Computed values

According to DFT-PBE, α-PbO2-type ZnF2 has a volume per atom of 11.9 Å^3/atom. When ZnF2 (P42/mnm) is measured, the volume is 11.56 Å³/atom (293 K, diffraction). According to MACE-MPA-0 (machine-learned potential), GaAlO3 (Cm) (+3% uniaxial strain along [001]) has a strain-induced change in total energy of 6.737 meV/atom and a uniaxial normal stress (compression negative) of 6.942 GPa.